Computed values

| crystal | symmetry | system | theory | ΔE_f [eV atom⁻¹] | experimental value |
|---|---|---|---|---|---|
| Ca2ScTaO6 | P21/c | - | r2SCAN | -3.51 | - |
| Zr3SiN | Cmcm | - | r2SCAN | -1.30 | - |
| CrTa₃S₆ | P6₃22, no. 182 | - | r2SCAN | -1.26 | - |
| Gd₈GaAl₇O₂₄ | P-1, no. 2 | - | r2SCAN | -3.50 | - |
| Cd3N2 | Ia-3 | no spin | r2SCAN | 0.42 | Cd3N2 (Sc2O3 type, Ia-3): formation enthalpy = 38.6 kcal/mol (298 K) |
| ordered Mg₀.₅Cd₀.₅O | I-42d, no. 122 | - | r2SCAN | -2.00 | - |
| Cu3GeS4 | Pmn21 | - | r2SCAN | -0.43 | - |
| CuAsSe | Pnma, no. 62 | - | r2SCAN | -0.17 | - |
| B2 RhGa | Pm-3m, no. 221 | - | r2SCAN | -0.72 | formation enthalpy = -146.4 kJ/mol, or -0.7587 eV/atom (powder, high-temperature direct synthesis calorimetry) |
| NaAuTe | F-43m | no spin | r2SCAN+rVV10 | -0.41 | - |
| Sc₂CuGa₃ | Pmm2, no. 25 | - | r2SCAN | -0.60 | - |
| Ti₂Ga₂Al | P4/m, no. 83 | - | r2SCAN+rVV10 | -0.51 | - |